Compound & Space group & Method & Aggregate compressional wave velocity V_P [km s⁻¹] & Transverse sound velocity v_t of the polycrystalline aggregate [km s⁻¹] & Debye temperature (elastic) [K] & lab value \\
\hline
zinc-blende Si₀.₅Ge₀.₅ & - & PET-MAD-S 1.6 (machine-learned potential) & 6.012 & 3.484 & 414.5 & - \\
Al₃InAsSb₃ & Pm & PET-OMAD-S (machine-learned potential) & 4.312 & 2.408 & 260.6 & - \\
D03 Fe₃Ni & - & r²SCAN & 6.168 & 3.332 & 489.4 & - \\
zinc-blende cadmium(II) selenide & F-43m & GGA-PBE & 3.471 & 1.626 & 175.5 & CdSe (P63mc): longitudinal speed of sound 3.57 km/s (single crystal, low temperature, resonant Brillouin scattering), transverse speed of sound 1.54 km/s (300 K), Debye temperature 180 K \\
zinc-blende AlAs & F-43m & MACE-MPA-0 (machine-learned potential) & 6.054 & 3.123 & 364.1 & longitudinal speed of sound 5.7 km/s (approximate, derived from GaAs/AlAs superlattice line frequencies with elastic model, along growth axis, Raman folded acoustic phonons), Debye temperature 417 K (sphalerite) \\
C & Fd-3m & AM05 & 18.05 & 12.21 & 2232 & longitudinal speed of sound 18000 m/s (diamond), transverse speed of sound 12.8 km/s (diamond), Debye temperature 2230 K (compiled low-temperature limit) \\
ordered Sn₀.₇₅Ge₀.₂₅F₂ & C2 & GGA-PBE & 2.010 & 1.241 & 151.0 & - \\
MgCdZn₂O₄ & Amm2 & GGA-PBEsol & 5.405 & 2.300 & 325.4 & - \\
diamond-cubic Ge & Fd-3m & LDA & 5.141 & 3.156 & 370.9 & longitudinal speed of sound 5.41 km/s, transverse speed of sound 3.18 km/s (298 K, quasi-isotropic), Debye temperature 374 K \\
elemental silicon-I & - & r²SCAN & 9.044 & 5.464 & 661.1 & longitudinal speed of sound 8.97 km/s, transverse speed of sound 5.3 km/s (cubic), Debye temperature 658 K (diamond) \\
cobalt metal & Fm-3m & EAM (force field) & 5.977 & 3.116 & 462.3 & Debye temperature 410 K (cubic); Co (P63/mmc): longitudinal speed of sound 5.88 km/s (293 K), transverse speed of sound 3.04 km/s (polycrystal) \\
In₂Ga₂Sb₃P & Fmm2 & PET-MAD-S 1.6 (machine-learned potential) & 3.970 & 2.223 & 238.8 & - \\